Pd4Ag5Sn3 (space group P3m1), Cd substituting for Ag (site 2 of 5), 1 in 20
functional: PBEsol
remark: doubtful
substitution energy: -0.1 eV

orthorhombic Mo₂VSnS₈ (space group Imm2)
functional: rVV10
density of states within about 0.4 eV of the Fermi energy: 0.275 states/eV per atom
spin polarization around the Fermi energy: 25.06 %
maximum local spin moment: 1.021 Bohr magnetons

orthorhombic LaPtGa₂Al(100) slab (space group Imm2), 4.3 Å thick film
functional: PBEsol
surface energy σ: 1.4 J m-2

paramelaconite (Cu₄O₃), chromium-for-copper substitution (2-fold site), substitution level 1/16
functional: r2SCAN
density of states within about 0.4 eV of the Fermi energy: 0.230 states/eV per atom
spin polarization around the Fermi energy: -3.02 %
net spin magnetisation per cell: 11.57 Bohr magnetons

M-type GdTaO₄, zirconium-for-gadolinium substitution, substitution level 1/4
functional: PBEsol
substitution energy: 2.0 eV

TiAl3-type VPd₃
functional: PBEsol
density of states within about 0.4 eV of the Fermi energy: 0.899 states/eV per atom
spin polarization around the Fermi energy: 13.00 %
maximum local spin moment: 0.302 Bohr magnetons

Mn2AlB2 MAB phase (space group Cmmm)
functional: PBEsol
density of states within about 0.4 eV of the Fermi energy: 0.592 states/eV per atom
spin polarization around the Fermi energy: 14.99 %
maximum local spin moment: 0.353 Bohr magnetons
measured: ordered moment = 0.71 μB (for Mn, at 1.6 K, by neutron diffraction)

CaYS₂, slab model of the (110) surface, ~11 Å slab cut parallel to {100} of the cubic parent structure, with Cd occupying the outermost Ca sites
functional: r2SCAN
remark: doubtful
work function Φ: 2.8 eV